Calculated properties

r²SCAN gives BeHgZn3S5 (R3m) a static k value of 11.

r²SCAN predicts that M-type lutetium tantalate (C2/c) has a static k value of 19. As measured, LuTaO4 (M'-type fergusonite, P2/a, P2/c) has a static permittivity of 16.2 (ceramic, 300 K, infrared reflectivity fit).

GGA-PBEsol predicts that BaMgTl2Cl6 (R-3) (same cell size and shape as SrMgTl2Cl6) has a static k value of 11.

r²SCAN gives ScTaO4 (Cmc21) a static k value of 24.

r²SCAN gives LiLa2NbO6 (P2_1/c) (+1% (001) biaxial strain) a static k value of 36.

GGA-PBEsol predicts that AlTaO4 (F-43m) has a static k value of 4.

r²SCAN predicts that moganite (silicon dioxide) (+3% (100) biaxial strain, out-of-plane dimension fixed) has a static k value of 4. Experiment gives unstrained SiO2 (amorphous, vitreous silica) a static permittivity of 3.8 (293 K).

r²SCAN gives scheelite SrWO4 (I41/a) (-1.5% uniaxial strain along [110]) a static k value of 9. As measured, unstrained SrWO4 (I41/a) has a static permittivity of 7.9 (ceramic, microwave frequency).

BLYP gives LiHfRhPb (F-43m) (remark: doubtful) a static k value of 37.

r²SCAN gives KNa2YCl6 (R3) a static k value of 6.

GGA-PBEsol gives 3R delafossite YCuO2 (+2% uniaxial deformation along [11-20], cell otherwise fixed) a static k value of 12.

r²SCAN+D3(BJ)-ATM predicts that Th2NAsO (P3m1) (+1.5% (0001) biaxial strain, out-of-plane dimension fixed) has a static k value of 26.

GGA-PBEsol gives BiVO4 (C2) a static k value of 18. As measured, BiVO4 (monoclinic scheelite) has a static permittivity of 68 (ceramic, at microwave frequency).

GGA-PBEsol gives scheelite-type calcium molybdate (+2% (110) biaxial strain) a static k value of 12. As measured, unstrained CaMoO4 (scheelite, tetragonal, I41/a) has a static permittivity of 10.79 (ceramic, microwave dielectric measurement).

GGA-PBEsol gives Sr3Se2Te (P-3m1) a static k value of 12.

GGA-PBEsol gives Mg4ZnS2Te3 (Imm2) a static k value of 8.